DFT results

compound  space group  system  experimental value  theory  remark  result
(0001)-oriented Mn3Pt surface  P63/mmc  thickness t = 4.0 Å  -  GGA-PBEsol  doubtful  work function φ 5.24 eV
(110)-oriented AlSb surface  -  thickness t = 13.1 Å  ionisation energy 5.22 eV ((110) face)  RPBE+D3  -  ionization energy 4.76 eV